Simulation summary

Crystal, Space group, System, Method, Result, experimental value
tetragonal Sr2GaTaO6, P4/mcc, -, DFT (PBEsol), a-axis length 5.549 Å; length of lattice vector c 7.989 Å; mass per unit volume 7.046 g/cm3; nearest-neighbor distance averaged over all atoms 2.101 Å; average bond length from Ga to its 6 closest atoms 2.002 Å, -
rhombohedral ScIn2GaO6, R3, "Cd substitutional on Ga (Cd_Ga), 1 out of 4", DFT (PBE), a-axis length 5.420 Å; length of lattice vector c 14.52 Å; average distance from the dopant site to its 6 nearest neighbors 2.273 Å; ΔV/V (per-atom volumes) 2.360 %, -
tetragonal SnSiGe2, P-4m2, -, DFT (r2SCAN), a-axis length 4.111 Å; length of lattice vector c 5.856 Å, -
trigonal Pt3Se4Te2, P3m1, "As substitutional on Te (As_Te) (site 1 of 2), 1 out of 8", PBE+D3(BJ), a-axis length 3.860 Å; length of lattice vector c 14.56 Å; average distance from the dopant site to its 3 nearest neighbors 2.524 Å; ΔV/V (per-atom volumes) -1.048 %, -
Nb4As3P, C2, "Mo substituting for Nb (site 1 of 3), 1 in 16", DFT (r2SCAN), a-axis length 4.841 Å; cell parameter along the b axis 11.64 Å; length of lattice vector c 4.841 Å; average distance from the dopant site to its 6 nearest neighbors 2.580 Å; ΔV/V (per-atom volumes) -0.577 %, -
In4P2AsSb, Pmm2, -, DFT (PBEsol), a-axis length 4.300 Å; cell parameter along the b axis 8.624 Å; length of lattice vector c 6.089 Å, -
ilmenite-type KSbO3, -, "Pb substitutional on K (Pb_K), 1 out of 8", DFT (r2SCAN), a-axis length 5.451 Å; average distance from the dopant site to its 6 nearest neighbors 2.748 Å; ΔV/V (per-atom volumes) 1.788 %, -
rhombohedral Al2NP, R3m, "Si substitutional on Al (Si_Al) (4-fold site), 7.14% Si doping", DFT (PBE), a-axis length 3.473 Å; length of lattice vector c 17.44 Å; average distance from the impurity site to its closest neighbour 1.809 Å; ΔV/V (per-atom volumes) -0.702 %, -
2H-WSSe, P63mc, -, PBE+D3(BJ), a-axis length 3.215 Å; length of lattice vector c 12.44 Å, -
Li2ZrTeO6, R3, -, DFT (PBE), a-axis length 5.223 Å; length of lattice vector c 14.02 Å, "a = 5.172, c = 13.847 Å (X-ray diffraction)"
Sr2PbO4-type Cd2SnO4, -, "Zn substitutional on Cd (Zn_Cd), 1 out of 8", DFT (r2SCAN), a-axis length 5.542 Å; cell parameter along the b axis 9.947 Å; length of lattice vector c 3.194 Å; average distance from the dopant site to its 6 nearest neighbors 2.239 Å; ΔV/V (per-atom volumes) -1.787 %, -
orthorhombic Au, Cmcm, "substitutional Ag (Ag_Au), biaxial ε∥ = +0.8% on (11-20), 3.12% Ag", DFT (PBE), a-axis length 2.883 Å; cell parameter along the b axis 5.101 Å; length of lattice vector c 4.912 Å; average distance from the dopant site to its 12 nearest neighbors 2.942 Å; ΔV/V (per-atom volumes) 0.427 %, -
orthorhombic Li2CdSiO4, Pmm2, -, DFT (PBEsol), a-axis length 2.836 Å; cell parameter along the b axis 3.592 Å; length of lattice vector c 7.308 Å; mass per unit volume 4.871 g/cm3; nearest-neighbor distance averaged over all atoms 1.885 Å; average bond length from Li to its 4 closest atoms 1.967 Å, -
tetragonal InGa3Al2N6, P-4m2, "Sc substitutional on In (Sc_In), 1 out of 4", DFT (PBE), a-axis length 3.229 Å; length of lattice vector c 13.77 Å; average distance from the dopant site to its 4 nearest neighbors 2.079 Å; ΔV/V (per-atom volumes) -0.437 %, -
rhombohedral Mg2AlNbO6, R3, "Au substitutional on Mg (Au_Mg) (site 1 of 2), 12.5% Au doping", DFT (PBE), a-axis length 5.118 Å; length of lattice vector c 14.13 Å; average distance from the dopant site to its 6 nearest neighbors 2.306 Å; ΔV/V (per-atom volumes) 2.179 %, -
δ-TiH2, Fm-3m, "vanadium substitutional on Ti, 1 out of 8", DFT (PBE), a-axis length 4.396 Å; average distance from the dopant site to its 8 nearest neighbors 1.853 Å; ΔV/V (per-atom volumes) -1.773 %, -
n = 2 Ruddlesden–Popper Sr3Ti2O7, -, -, DFT (PBEsol), a-axis length 3.887 Å; length of lattice vector c 20.22 Å, "a = 3.9, c = 20.38 Å (Sr3Ti2O7 type)"
monoclinic TiW3, C2/m, -, DFT (r2SCAN), a-axis length 9.532 Å; cell parameter along the b axis 4.468 Å; length of lattice vector c 6.346 Å; mass per unit volume 15.63 g/cm3; nearest-neighbor distance averaged over all atoms 2.714 Å; conventional unit-cell parameter β 109.5 °, -
orthorhombic Ge3Si5, Pmm2, "(001) biaxial strain, ε∥ = +1.5%", DFT (PBEsol), a-axis length 3.969 Å; cell parameter along the b axis 7.935 Å; length of lattice vector c 5.458 Å, -
monoclinic GeSi3O8, P2/m, -, DFT (PBE), a-axis length 4.291 Å; cell parameter along the b axis 2.747 Å; length of lattice vector c 8.607 Å; mass per unit volume 4.663 g/cm3; nearest-neighbor distance averaged over all atoms 1.803 Å; average bond length from Ge to its 6 closest atoms 1.888 Å, -
orthorhombic CoNiCu, Imm2, -, DFT (PBEsol), a-axis length 2.465 Å; cell parameter along the b axis 3.528 Å; length of lattice vector c 7.427 Å; mass per unit volume 9.316 g/cm3; nearest-neighbor distance averaged over all atoms 2.455 Å; shortest nearest-neighbor distance 2.455 Å, -
hexagonal CoAg, P-6m2, -, DFT (PBEsol), a-axis length 2.665 Å; length of lattice vector c 4.481 Å; mass per unit volume 10.05 g/cm3; nearest-neighbor distance averaged over all atoms 2.665 Å; shortest nearest-neighbor distance 2.665 Å, -
C49 HfSi2, Cmcm, -, DFT (r2SCAN), a-axis length 3.655 Å; cell parameter along the b axis 14.60 Å; length of lattice vector c 3.639 Å, "a = 3.677, b = 14.55, c = 3.649 Å (X-ray diffraction, on the paper's own axes)"
Ni2AuCuSn4, P2/m, -, DFT (PBEsol), a-axis length 5.166 Å; cell parameter along the b axis 4.069 Å; length of lattice vector c 7.004 Å, -